Simulation summary

| formula | space group | system | functional | remark | result | lab value |
|---|---|---|---|---|---|---|
| Sb | Im-3m, cubic | - | WC | - | mean atomic volume 25.9 Å³/atom | Sb (R-3m): volume = 30.20 Å³/atom (diffraction) |
| Au2PbPSb | Amm2 | +4.5% biaxial strain in the (001) plane, other dimensions held | GGA-PBE | - | average nearest-neighbour interatomic distance 2.578 Å; shortest Sb nearest-neighbour distance 2.608 Å; longest Sb–neighbour distance in the first coordination sphere 2.708 Å | - |
| ScInSnSiO7 | P1 | - | GGA-PBEsol | - | enthalpy of formation -2.40 eV/atom | - |
| C15 CaAl2 | - | - | GGA-PBE | - | calculated density 2.422 g cm⁻³; average nearest-neighbour interatomic distance 2.998 Å; a-axis lattice constant 8.019 Å; average nearest-neighbor distance at the 16-coordinate Ca site 3.362 Å | density = 2.405 g/cm³ (X-ray density), a = 8.06 Å (cF24) |
| In4NAsSb2 | R3m | - | LDA | - | calculated density 6.081 g cm⁻³; average nearest-neighbour interatomic distance 2.492 Å; a-axis lattice constant 4.194 Å; c-axis length 42.57 Å; mean radius of the first coordination shell around the indium site 2.567 Å | - |
| lead scandium telluride (Pb2Sc2Te5) | Cm, monoclinic | - | GGA-PBEsol | - | average nearest-neighbor distance at the 6-coordinate Sc site 2.972 Å | - |
| IrCo2Pt intermetallic | C2/m, monoclinic | - | GGA-PBE | doubtful: it includes the strain energy of another functional's geometry | enthalpy of formation 0.04 eV/atom | - |
| ordered In0.25Ga0.25Al0.5P | Pm, monoclinic | - | GFN1-xTB (tight binding) | - | mean atomic volume 22.7 Å³/atom | - |
| barium silver antimonide (Ba2AgSb) | Fm-3m, cubic | (001) plane strained biaxially by +3%, remaining dimensions unchanged | GGA-PBEsol | - | mean biaxial stress (tension positive) 2.116 GPa | - |
| lithium lutetium oxide (LiLuO2) | I4_1/amd, tetragonal | - | MS2 | - | enthalpy of formation -2.95 eV/atom | - |
| TaVS5 | Pmn21 | - | GGA-PBE | - | enthalpy of formation -0.61 eV/atom | - |
| B2 LiMg | Pm-3m, cubic | at 6 GPa | GGA-PBE | - | a-axis lattice constant 3.244 Å; calculated density 1.520 g cm⁻³; average nearest-neighbour interatomic distance 2.810 Å; shortest Mg nearest-neighbour distance 2.810 Å; longest Mg–neighbour distance in the first coordination sphere 2.810 Å; dilatation ΔV/V -15.56 % | - |